crystal  symmetry  case  functional  remark  atomic volume [Å3/atom]  expt.
antifluorite Ca₂Sn  -  -2% uniaxial strain along [001]  TM  -  34.7  -
Al₃Ga₃Mn₄Ru₂  I4/mmm  -  DFT (PBEsol)  -  12.8  -
Al₃As₂GaPSb  Cm  -  r²SCAN+D3(BJ)  -  23.4  -
AlLaSe₂  P2₁  -  HSE06 hybrid DFT  -  24.8  -
Ag₂RuZr  P4/mmm  -  AM05  -  16.4  -
B₂Rh₃Sc  P6/mmm  -  SOGGA  -  12.3  -
AlCoCuIr  F4̄3m  -  SOGGA11  -  13.0  -
CsSbTe₂  R3m  -  PET-MAD-S 1.6 (machine-learned potential)  -  40.0  -
WC-type HfS  -  +2.4% biaxial strain in the (11-20) plane  BLYP  -  18.7  -
As₂BaNa₄  R3̄m  -  vdW-DF-cx  -  27.3  -
L12 CrPd3  Pm-3m  -1.5% uniaxial strain along [001]  MS0  -  14.3  -
CSi  Imm2  -  Tersoff (force field)  doubtful: it relaxed to a cell whose proportions differ from the given one's by over 8%  10.3  CSi (R3m): volume 10.35 Å³/atom (diffraction)
BaIn₂O₄  P2₁/m  -  DFT (PBEsol)  -  15.6  BaIn2O4 (P21/c): volume 14.68 Å³/atom (diffraction)
zinc-blende MgTe  -  -  DFT (PBEsol)  -  33.4  MgTe (P63mc): volume 33.00 Å³/atom (diffraction)
ordered Sr₀.₅Ca₀.₅Br  R3̄m  -1.5% uniaxial strain along [1-100]  DFT (PBEsol)  -  37.6  -
β-Sn  I4₁/amd  +1% biaxial strain in the (110) plane  DFT (PBEsol)  -  27.2  unstrained Sn (I41/amd): volume 27.06 Å³/atom (298 K, diffraction)
CuGa₂Ti₂Zr  I4/mmm  -  MACE-MPA-0 (machine-learned potential)  -  16.3  -
As₂In₆PSb₃  C2  -  r²SCAN+D3(BJ)  -  30.7  -
CdMg₂O₄Zn  P4̄m2  +1% uniaxial strain along [001]  r2SCAN meta-GGA  -  12.8  -
GeO₄Ti  Cmmm  -  PET-OMAD-S (machine-learned potential)  -  9.9  -
Ga₂Te₃  I4₁md  -  DFT (PBEsol)  -  34.4  -
3R-AgAlO₂  -  -  DFT (PBEsol)  -  11.0  AgAlO2 (P63/mmc): volume 11.09 Å³/atom (diffraction)
Lu₂MgO₆Rh  R3̄  -  SevenNet-l3i5 (machine-learned potential)  -  11.9  -
CsSr2O6I  R-3  -  PBEsol+D3(BJ)  -  17.0  -